DFT results

orthorhombic O6 Sn1 Ti2 (C222, orthorhombic) | PBEsol | unit cell dimension a 5.742 Å | b 10.24 Å | c 6.396 Å | crystallographic density Dx 2.740 g/cm^3 | ⟨dNN⟩ 1.818 Å | mean separation ⟨d⟩ between tin and its 4 closest neighbors 1.937 Å
ZnTe (F-43m), (110) surface, 8.5 Å film | LDA | EA 3.45 eV; vs expt.: ZnTe (F-43m): electron affinity 3.5 eV (300 K)
HfZrTi2O8 (C222) | PBE | frequency of the highest optical mode at Γ in the computed cell 820.6 cm-1
Ge1 Pb1 S3, neutral lead vacancy in a sheet, simulation box of 20 atoms | PBE+D3(BJ) (remark: doubtful) | ionization potential (IP) 6.06 eV
vacancy-ordered double perovskite rubidium chloroplatinate (Fm-3m, cubic), barium substitutional on rubidium, sublattice concentration 1/8 | PBE (remark: doubtful: it includes the strain energy of another functional's geometry) | ΔE_sub -2.16 eV
Ta2O2F3 (C2/c) | PBE (remark: doubtful) | average DOS within approximately ±0.4 eV of the Fermi level 0.380 states/eV per atom
rhombohedral Be3 S1 Se3 Zn1 (R3m, rhombohedral) | PBEsol+D3(BJ)+U | me* 0.38 m_0
TiCl3 (titanous chloride), atomically thin sheet | PBE | unit cell dimension a 6.097 Å | separation of the outermost nuclei along the surface normal 2.819 Å
tetragonal Ga3 Zr1 (I4/mmm, tetragonal) | SevenNet-l3i5 (machine-learned potential) | volume per atom 17.7 Å^3/atom; vs expt.: volume 17.21 Å³/atom (diffraction)
rhombohedral In1 N2 Y1 (R-3m, rhombohedral) | HSE06@PBE | calculated E_gap 2.49 eV
fluorite-type cobalt disilicide (Fm-3m, cubic), palladium substitutional on cobalt, with 25% palladium | PBE | unit cell dimension a 5.476 Å | mean distance between the dopant and its 8 nearest neighbours 2.468 Å | per-atom volume change ΔV/V0 5.960 %
monoclinic Ge3 Ni4 Si1 (P21/m, monoclinic) | optB86b-vdW | average DOS within approximately ±0.4 eV of the Fermi level 0.300 states/eV per atom
GeBi2Te4 (R-3m), sheet, 2 layers | LDA | ionization potential (IP) 4.93 eV
orthorhombic H1 In1 O2(100) surface (Pmn21, orthorhombic), d_slab = 8.2 Å | HSE06@PBE | calculated lowest direct bandgap 3.187 eV; vs expt.: H1 In1 O2 (Pmn21): optical gap 3.7 eV (at an unstated temperature, by diffuse reflectance, on a powder)
orthorhombic Mg1 N4 Sr4 Zn1 (Cmmm, orthorhombic) | PBEsol (remark: doubtful: it relaxed to a cell whose proportions differ from the given one's by over 8%) | bulk modulus B 69 GPa
brookite (titanium(IV) oxide), (010) slab, d_slab = 13.8 Å | Buckingham (force field) | γ_surf 2.18 J m-2; vs expt.: TiO2 (brookite, Pbca): mean surface energy 1 J/m² (calorimetry)